r²SCAN run on Ca2Pd3Au [R-3m] finished: formation energy = -0.75 eV/atom
r²SCAN run on In2GeS [I-42d] finished: formation energy = -0.35 eV/atom
r²SCAN run on LaAgMg2F8 [I4/mmm] finished: formation energy = -3.44 eV/atom
HSE06 run on SiBr2Cl [C2/m] finished: formation energy = -1.00 eV/atom
r²SCAN run on Mn4Co5Ga [R-3m] finished: formation energy = -0.16 eV/atom
r2SCAN+rVV10 run on In3Se4 [Fd-3m] finished: formation energy = -0.61 eV/atom
r²SCAN run on Ti3W [Fm-3m] finished: formation energy = 0.06 eV/atom
HSEsol run on ordered Mg0.5Zn0.5Te0.25Se0.75 [C2] finished: formation energy = -1.03 eV/atom
r2SCAN+rVV10 run on CoScTe [F-43m] finished: formation energy = -0.79 eV/atom
HSE06 run on Y6C2O2N [C2/m] finished: formation energy = -1.66 eV/atom
r²SCAN run on Ir4Cu2B3 [Amm2] finished: formation energy = -0.21 eV/atom
r2SCANh run on Sr3Ge2O7 [I4/mmm] finished: formation energy = -2.58 eV/atom
r²SCAN run on YIr3P [I4mm] finished: formation energy = -0.88 eV/atom
HSE06 run on α-quartz-type gallium arsenate finished: formation energy = -1.58 eV/atom [lab value: formation enthalpy = -1.739 eV/atom (298 K)]
r2SCAN0 run on B20 RuGe [P213] finished: formation energy = -0.51 eV/atom
HSE06 run on SrPbGeO4 [P212121] finished: formation energy = -2.01 eV/atom
HSEsol run on ordered AgIn0.5Ga0.5Te2 [I-4] finished: formation energy = -0.37 eV/atom
r²SCAN run on nickel orthotitanate (Ni2TiO4) [Fd-3m] finished: formation energy = -2.10 eV/atom
r2SCAN+U+rVV10 run on Cu3(SeO3)2F2 [C2/m] finished: formation energy = -1.05 eV/atom
r²SCAN run on Ti4CN [Imma] finished: formation energy = -1.07 eV/atom
r²SCAN run on C15 MgZn2 finished: formation energy = -0.15 eV/atom [lab value: MgZn2 (P63/mmc): formation enthalpy = -41.4 kJ/mol (298 K, acid solution calorimetry)]
r2SCAN+rVV10 run on MgSbF5 [P21/c] finished: formation energy = -3.06 eV/atom
GGA-PBEsol run on Hf3Co2In3 [P-62m] finished: formation energy = -0.35 eV/atom
HSE06+D3 run on AsTeSe [C2/m] finished: formation energy = -0.02 eV/atom